Computed values

| formula | symmetry | measured | theory | theoretical bandgap [eV] |
|---|---|---|---|---|
| As1 In2 Sb1 | No. 115 | InAs0.50Sb0.50 (alloy, zinc blende, F-43m): band gap = 0.11 eV (film, 5 K, magneto-infrared transmission) | HSE06 | 0.14 |